Task: estimate the PBEsol0 result for tetragonal AgCuIn2Se2S2 (P-4) (+1.6% biaxial strain in the (100) plane, other dimensions held).
Answer: computed min. direct gap 1.524 eV

Task: estimate the PBEsol result for SnCSi14 (P-42m).
Answer: lowest Γ-point phonon frequency excluding acoustic modes (imaginary reported as negative) 71.79 1/cm

Q: What does PBE give for cubic GdPtHgMg (F-43m) (on the lattice of GdPtHgCd)?
A: The nearest-neighbor distance averaged over all atoms is 3.051 Å and the average Mg-site bond length (8 nearest neighbors) is 3.051 Å.

Task: estimate the LDA result for a sheet of NiO.
Answer: density of states N(E) averaged over approximately E_F ± 0.2 eV 1.118 states/eV per atom, spin polarization ratio near the Fermi energy -14.56 % and maximum local spin moment 0.384 Bohr magnetons

Q: What does SevenNet-l3i5+D3(BJ) (machine-learned potential) give for TaNbO5 (Pmm2) (-1% biaxial strain in the (001) plane)?
A: The V/N is 13 A^3/atom.

Q: What does LDA give for hexagonal manganese telluride (MnTe) (P63/mmc) (at 2 GPa)?
A: The average electron speed at the Fermi level is 3.411 10⁵ m/s and the maximum local spin moment is 4.065 Bohr magnetons.
In the lab, MnTe (NiAs type, P63/mmc) at ambient pressure shows an ordered moment of 5 μB (for Mn).

Task: estimate the PBE result for a 2D sheet of lead iodide (PbI2).
Answer: in-plane ⟨Y_2D⟩ 13.55 N/m

Q: What does LDA give for trigonal InGaAlP3 (P3m1)?
A: The computed min. direct gap is 0.971 eV.

Task: estimate the PBEsol result for indium phosphide (InP).
Answer: ν (Hill average) 0.291, calculated Vickers hardness (empirical relation) 4.885 GPa, speed of sound (longitudinal, polycrystalline) 4.801 km s⁻¹, shear sound speed (polycrystalline) 2.605 km s⁻¹ and Debye temperature from elastic constants 294.4 K
In the lab, InP (F-43m) shows a Poisson's ratio of 0.36, a microindentation hardness of 540 kgf/mm², a longitudinal speed of sound of 5.16 km/s, a transverse speed of sound of 3.1 km/s (zincblende, 300 K) and a Debye temperature of 422 K (300 K, calorimetric).

Q: What does PBEsol give for monoclinic Nb4AsP3 (C2) (+0.8% biaxial strain in the (001) plane)?
A: The density of states N(E) averaged over approximately E_F ± 0.2 eV is 0.124 states/eV per atom, the E(ε) − E(0) is 2.593 meV/atom and the mean biaxial stress (tension positive) is 3.462 GPa.

Q: What does PET-OMAD-S (machine-learned potential) give for HfZr2N3 (Cm)?
A: The V/N is 12 A^3/atom.

Q: What does PBEsol give for orthorhombic BAlN2 (Pmn21)?
A: The computed min. direct gap is 4.441 eV.

Q: What does optB88-vdW give for L10 NiFe (P4/mmm)?
A: The density of states N(E) averaged over approximately E_F ± 0.2 eV is 0.657 states/eV per atom, the average electron speed at the Fermi level is 4.460 10⁵ m/s, the spin polarization ratio near the Fermi energy is -43.70 % and the maximum local spin moment is 2.593 Bohr magnetons.
Experiment gives NiFe (alloy, Fm-3m) an ordered moment of 2.6 μB (for Fe, neutron diffuse scattering).

Q: What does PBEsol give for rhombohedral B5P3N2 (R3m)?
A: The reciprocal of the direction-averaged inverse hole effective mass is 0.317 m_e.

Task: estimate the r2SCAN result for CaAl2Si2-type BaCd2As2 (P-3m1).
Answer: V/N 28 A^3/atom

Q: What does PBE+D2 give for In8Te3Se3S2 (P3m1)?
A: The computed band gap is 0.2 eV.